The (101) surface of Rb2TeO2F4 (space group I4/m) (5.1 Å film) was studied in HSE, where its ionization energy equals 7.40 eV.
the (112̄0) ordered AlP₀.₆As₀.₂Sb₀.₂ surface (space group No. 160) (8.0 Å thick layer) was studied in HSE, where its ionization energy equals 5.60 eV.
Within HSE, a (100) film of KLiS (about 13 Å thick, with Cs for the outermost K) is found to have an ionization energy of 4.03 eV.
The (010) surface of Pb3Zn2S2Te3 (space group Cm) (6.1 Å film) was studied in HSE, where its ionization energy equals 5.30 eV.
The (11-20) surface of NaHgF3 (space group R3c) (11.7 Å film) was studied in HSE, where its ionization energy equals 8.37 eV.
the (001) magnesium metavanadate surface (space group No. 15) (10.8 Å thick layer) was studied in PBEsol+U, where its ionization energy equals 7.94 eV.
Within optB88-vdW, the (010) Ba₂CaF₆ surface (space group No. 71) (8.9 Å thick layer) is found to have an ionization energy of 6.56 eV.
Within r²SCAN, the (112̄0) SrHOBr surface (space group No. 186) (8.3 Å thick layer) is found to have an ionization energy of 6.28 eV.
Within GGA-PBEsol, the (100) Cs₂AgAuCl₂Br₄ surface (space group No. 139) (15.1 Å thick layer) is found to have an ionization energy of 6.06 eV.
Within r²SCAN, the (010) surface of Cs2CaClI3 (space group Immm) (12.1 Å film) is found to have an ionization energy of 5.81 eV.
A sheet of SnAt2 (space group P63mc) (3 layers) was studied in r²SCAN, where its ionization energy equals 5.38 eV.
Within r2SCAN+rVV10, a 2D sheet of Mg₂Ga₂S₅ (space group No. 164) (2L) is found to have an ionization energy of 5.74 eV.
A sheet of Ge2SSe (space group Pmc21) (1 layer) was studied in DFT-LDA, where its ionization energy equals 4.45 eV. As measured, Ge2SSe (alloy, Pnma) has an ionisation energy of 5.6 eV (XPS).
The (010) surface of LaPbO2Cl (space group P21/m) (8.2 Å film) was studied in HSE, where its ionization energy equals 5.66 eV.
the (112̄0) ordered K₀.₅Na₀.₅CuTe surface (space group No. 164) (6.6 Å thick layer) was studied in SCAN+rVV10, where its ionization energy equals 4.52 eV.
Within HSE, the (110) Cu₂HfSe₂Te surface (space group No. 12) (7.7 Å thick layer) is found to have an ionization energy of 5.95 eV.
The (100) surface of AcBr2I (space group Cmcm) (9.6 Å film) was studied in r²SCAN, where its ionization energy equals 6.18 eV.
Within HSE06+D3, a 2D sheet of ScBi₂SbTe₆ (space group No. 6) (1 monolayer) (remark: doubtful) is found to have an ionization energy of 5.63 eV.
Within DFT-LDA, the (112̄0) 15R-zinc sulphide surface (3.8 Å thick layer) is found to have an ionization energy of 6.23 eV. In the lab, ZnS (phase not stated) shows an ionisation energy of 7.5 eV (photothreshold).
Within HSE12, a 2D sheet of Zr₃S₂Se₃Te is found to have an ionization energy of 5.76 eV.
The (100) surface of Zn2SnGeAs4 (space group I-4) (14.4 Å film) was studied in HSE, where its ionization energy equals 5.36 eV.
Within TASK, the (010) ordered Al₀.₈Ga₀.₂P₀.₆As₀.₄ surface (space group No. 8) (7.8 Å thick layer) is found to have an ionization energy of 5.89 eV.
Within SCAN+rVV10, the (100) ordered In₀.₆Al₀.₄As₀.₂Sb₀.₈ surface (space group No. 119) (8.9 Å thick layer) is found to have an ionization energy of 4.71 eV.
the (010) ordered In₀.₄Al₀.₆As surface (space group No. 8) (8.3 Å thick layer) was studied in DFT-LDA, where its ionization energy equals 5.43 eV.